Calculated properties

Compound & Symmetry & System & Theory & Result & lab value \\
\hline
La2ScAlO6 & P4/mmm & - & r2SCAN meta-GGA & lattice parameter a 3.950 Å; lattice constant c 7.762 Å; density 6.113 g cm⁻³; average nearest-neighbor distance 2.075 Å & - \\
K2MoCl3Br3 & R3m & -2.25% uniaxial strain along [0001] & DFT (PBE) & lattice parameter a 7.376 Å; lattice constant c 17.35 Å; density 3.170 g cm⁻³; average nearest-neighbor distance 2.706 Å; minimum first-shell distance around K 3.555 Å; distance from K to its farthest first-shell neighbor 3.692 Å & - \\
CsGdCdTe$_{3}$ & Cmcm & - & PBE+U & lattice parameter a 4.584 Å; cell parameter along the b axis 17.36 Å; lattice constant c 11.98 Å & a = 4.512, b = 16.783, c = 11.818 Å (293 K, diffraction, on the paper's own axes) \\
Th$_{2}$CeO$_{6}$ & Immm & under uniaxial strain of +1.6% in the [001] direction & r2SCAN meta-GGA & lattice parameter a 3.896 Å; cell parameter along the b axis 5.535 Å; lattice constant c 11.96 Å; density 9.014 g cm⁻³; average nearest-neighbor distance 2.392 Å; minimum first-shell distance around Ce 2.377 Å & - \\
IrPt3Si4 & Pm & - & DFT (PBE) & lattice parameter a 5.541 Å; cell parameter along the b axis 3.618 Å; lattice constant c 6.021 Å; density 12.24 g cm⁻³; average nearest-neighbor distance 2.425 Å; angle β between the conventional lattice vectors a and c 90.36 ° & - \\
K2AgVSe4 & Fddd & -3% biaxial strain in the (001) plane & DFT (PBEsol) & lattice parameter a 5.700 Å; cell parameter along the b axis 12.79 Å; lattice constant c 23.40 Å; density 4.306 g cm⁻³; average nearest-neighbor distance 2.562 Å; minimum first-shell distance around V 2.302 Å & K2AgVSe4 (Fddd): a = 5.972, b = 13.302, c = 23.099 Å (diffraction, on the paper's own axes) \\
MnSb$_{2}$FeO$_{6}$ & C2/c & - & PBE+U & lattice parameter a 9.816 Å; cell parameter along the b axis 5.669 Å; lattice constant c 10.04 Å; angle β between the conventional lattice vectors a and c 111.7 ° & - \\
Tl$_{3}$AsSe$_{2}$S & Cm & at 8 GPa & DFT (PBEsol) & lattice parameter a 6.871 Å; cell parameter along the b axis 9.003 Å; lattice constant c 5.742 Å; density 9.218 g cm⁻³; average nearest-neighbor distance 2.588 Å; minimum first-shell distance around Se 2.403 Å & - \\
KLiTaNbO6 & R3 & - & DFT (PBEsol) & lattice parameter a 5.528 Å; lattice constant c 13.90 Å; density 5.631 g cm⁻³; average nearest-neighbor distance 2.004 Å & - \\
β-iron tetraphosphide & C2/c & - & DFT (PBEsol) & lattice parameter a 5.013 Å; cell parameter along the b axis 10.31 Å; lattice constant c 10.98 Å; density 4.207 g cm⁻³; average nearest-neighbor distance 2.187 Å; angle β between the conventional lattice vectors a and c 90.93 ° & a = 5.054, b = 10.407, c = 11.069 Å (crystal structure determination, on the paper's own axes); FeP4 (monoclinic, P21/c): density = 4.133 g/cm³ \\
Al$_{8}$Te$_{2}$Se$_{5}$S & Pm & - & PBE+D3(BJ) & lattice parameter a 6.552 Å; cell parameter along the b axis 3.797 Å; lattice constant c 16.59 Å; density 3.614 g cm⁻³; average nearest-neighbor distance 2.460 Å; angle β between the conventional lattice vectors a and c 90.45 ° & - \\
titanium orthosilicate & I-4 & +0.5% equibiaxial strain in (110) & DFT (PBE) & lattice parameter a 5.615 Å; lattice constant c 7.991 Å; density 1.845 g cm⁻³; average nearest-neighbor distance 1.664 Å; minimum first-shell distance around Ti 1.812 Å; distance from Ti to its farthest first-shell neighbor 1.812 Å & - \\
ordered Zr$_{0.5}$Ti$_{0.5}$Ge & Pmmn & - & DFT (PBE) & lattice parameter a 3.829 Å; cell parameter along the b axis 7.536 Å; lattice constant c 4.948 Å; density 6.614 g cm⁻³; average nearest-neighbor distance 2.673 Å & - \\
RuCoSi & Pm & - & DFT (PBEsol) & lattice parameter a 5.192 Å; cell parameter along the b axis 3.799 Å; lattice constant c 7.123 Å; density 8.893 g cm⁻³; average nearest-neighbor distance 2.339 Å; angle β between the conventional lattice vectors a and c 90.99 ° & - \\
TaNb$_{5}$Sb$_{6}$ & Cm & - & r2SCAN meta-GGA & lattice parameter a 12.81 Å; cell parameter along the b axis 3.718 Å; lattice constant c 11.20 Å; density 8.959 g cm⁻³; average nearest-neighbor distance 2.794 Å; angle β between the conventional lattice vectors a and c 107.0 ° & - \\
Zr$_{3}$CN$_{2}$ & C2/m & ordered, space group C2/m, 44% unlike pairs & DFT (PBE) & lattice parameter a 17.02 Å; cell parameter along the b axis 3.278 Å; lattice constant c 5.683 Å; density 6.967 g cm⁻³; average nearest-neighbor distance 2.304 Å; angle β between the conventional lattice vectors a and c 109.4 ° & - \\
Co$_{3}$ZnSi$_{5}$ & P3m1 & +2.4% equibiaxial strain in (0001) & DFT (PBE) & lattice parameter a 3.878 Å; lattice constant c 9.342 Å; density 5.220 g cm⁻³; average nearest-neighbor distance 2.318 Å; minimum first-shell distance around Zn 2.402 Å; distance from Zn to its farthest first-shell neighbor 2.781 Å & - \\
CsTiCl3 & P63/mmc & -0.5% biaxial strain in the (0001) plane & DFT (PBE) & lattice parameter a 7.603 Å; lattice constant c 5.667 Å; density 3.361 g cm⁻³; average nearest-neighbor distance 2.747 Å; minimum first-shell distance around Cs 3.652 Å; distance from Cs to its farthest first-shell neighbor 3.803 Å & - \\
InGa3AlSb5 & Imm2 & +1.2% biaxial strain in the (001) plane & DFT (PBE) & lattice parameter a 4.522 Å; cell parameter along the b axis 4.524 Å; lattice constant c 31.02 Å; density 5.023 g cm⁻³; average nearest-neighbor distance 2.729 Å; minimum first-shell distance around In 2.841 Å & - \\
Fe$_{2}$PtNi & Pmmm & +1% equibiaxial strain in (001) & DFT (PBEsol) & lattice parameter a 2.641 Å; cell parameter along the b axis 3.648 Å; lattice constant c 5.120 Å; density 12.30 g cm⁻³; average nearest-neighbor distance 2.483 Å; minimum first-shell distance around Pt 2.560 Å & - \\
Sm$_{12}$Mn$_{6}$Hg & Im-3 & - & DFT (PBE) & lattice parameter a 9.911 Å & - \\
ordered Mg$_{0.75}$Zn$_{0.25}$O & Pm-3m & under uniaxial strain of -3% in the [111] direction & DFT (PBE) & lattice parameter a 4.248 Å; density 4.386 g cm⁻³; average nearest-neighbor distance 2.124 Å; minimum first-shell distance around Mg 2.124 Å; distance from Mg to its farthest first-shell neighbor 2.124 Å; average Poisson strain 0.613 % & - \\
La2O3 & P6/mmm & - & DFT (PBE) & lattice parameter a 6.367 Å; lattice constant c 3.285 Å; density 4.692 g cm⁻³; average nearest-neighbor distance 2.465 Å & La2O3 (hexagonal, P-3m1): density = 6.51 g/cm³ (X-ray) \\
Ta$_{2}$Cr$_{3}$NbC$_{6}$ & Pmmm & - & DFT (PBEsol) & lattice parameter a 3.058 Å; cell parameter along the b axis 4.289 Å; lattice constant c 9.172 Å; density 9.426 g cm⁻³; average nearest-neighbor distance 2.144 Å; minimum first-shell distance around Nb 2.144 Å & - \\
gallium arsenide & - & - & r2SCAN meta-GGA & lattice parameter a 5.668 Å; density 5.277 g cm⁻³; average nearest-neighbor distance 2.454 Å & a = 5.65 Å (unstrained), density = 5.317 g/cm³ (zincblende, 300 K) \\
huanzalaite (magnesium tungstate) & - & -1% equibiaxial strain in (010) & r2SCAN meta-GGA & lattice parameter a 4.633 Å; cell parameter along the b axis 5.733 Å; lattice constant c 4.887 Å; density 6.962 g cm⁻³; average nearest-neighbor distance 1.875 Å; minimum first-shell distance around O 1.799 Å & MgWO4 (wolframite, P2/c): a = 4.689, b = 5.675, c = 4.928 Å (powder x-ray diffraction, on the paper's own axes); unstrained MgWO4 (P2/c): density = 6.89 g/cm³ \\
cubic strontium hafnate & Pm-3m & - & DFT (PBE) & lattice parameter a 4.139 Å; density 7.358 g cm⁻³; average nearest-neighbor distance 2.241 Å; minimum first-shell distance around O 2.069 Å; distance from O to its farthest first-shell neighbor 2.069 Å & a = 4.08 Å (E2_1 (perovskite type), listed as cubic, diffraction); SrHfO3 (perovskite): density = 7.74 g/cm³ (from unit-cell volume) \\
Al3GaP2As2 & Fmm2 & - & DFT (PBE) & lattice parameter a 7.945 Å; cell parameter along the b axis 7.947 Å; lattice constant c 11.24 Å; density 3.391 g cm⁻³; average nearest-neighbor distance 2.418 Å & - \\
ordered WGe$_{0.5}$Si$_{1.5}$ & Imma & at 6 GPa & DFT (PBE) & lattice parameter a 4.563 Å; cell parameter along the b axis 9.138 Å; lattice constant c 7.903 Å; density 10.57 g cm⁻³; average nearest-neighbor distance 2.597 Å; minimum first-shell distance around W 2.581 Å & - \\
tetragonal LiH$_{2}$N & - & at 2 GPa & DFT (PBEsol) & lattice parameter a 4.783 Å; lattice constant c 10.06 Å; density 1.325 g cm⁻³; average nearest-neighbor distance 1.284 Å; minimum first-shell distance around N 1.030 Å; distance from N to its farthest first-shell neighbor 1.032 Å & LiH2N (I-4) at ambient pressure: density = 1.18 g/cm³ (298 K); LiH2N (tetragonal, I-4) at ambient pressure: a = 5.01, c = 10.22 Å \\
Hf$_{2}$MnCo & P4/mmm & ordered, space group P4/mmm, 33% unlike pairs & DFT (PBEsol) & lattice parameter a 3.113 Å; lattice constant c 6.164 Å; density 13.09 g cm⁻³; average nearest-neighbor distance 2.682 Å & - \\
ordered Ta$_{0.5}$Nb$_{0.5}$N & C2/m & -1.5% equibiaxial strain in (001) & DFT (PBEsol) & lattice parameter a 12.00 Å; cell parameter along the b axis 2.906 Å; lattice constant c 5.144 Å; density 12.26 g cm⁻³; average nearest-neighbor distance 2.163 Å; minimum first-shell distance around N 2.155 Å & - \\